{"formula": "CuF2 (copper(II) fluoride)", "sg": "I4_1/amd", "xc": "r2SCAN+D4", "maximum local magnetic moment [μB]": 0.72, "saturation magnetization [T]": 0.00, "magnetic energy difference ΔE = E_other − EFM (lowest-energy other order) [meV per magnetic atom]": -66, "expt.": "CuF2 (monoclinic distorted rutile, P21/c): ordered moment 0.75 μB (for Cu, neutron powder diffraction)"}
{"formula": "Mn2NiAl2", "sg": "I4/mmm", "xc": "DFT-r2SCAN", "magnetization M [μB/atom]": 0.00}
{"formula": "CuMn3Cl8", "sg": "C2/m", "xc": "r2SCAN+U+rVV10", "magnetization M [μB/atom]": 1.17}
{"formula": "ZnTiF6 (zinc hexafluorotitanate)", "sg": "R-3", "case": "non-spin-polarized", "xc": "DFT-r2SCAN", "ρ_calc [g cm⁻³]": 3.63, "cohesive energy of the solid [eV atom⁻¹]": 4.71}
{"formula": "K7Mn2O6I3", "sg": "P-6", "xc": "DFT-r2SCAN", "maximum local magnetic moment [μB]": 2.41, "saturation magnetization [T]": 0.00, "magnetic energy difference ΔE = E_other − EFM (lowest-energy other order) [meV per magnetic atom]": -159}
{"formula": "K2CuF4 (potassium tetrafluorocuprate(II))", "sg": "Cmce", "xc": "DFT-PBE", "formation energy from the elements [eV atom⁻¹]": -2.28}
{"formula": "K2Mn3S4", "sg": "C222", "xc": "DFT-r2SCAN", "magnetization M [μB/atom]": 0.56}
{"formula": "MgPa2O6", "sg": "Immm", "xc": "r2SCAN+U", "magnetization M [μB/atom]": 0.00}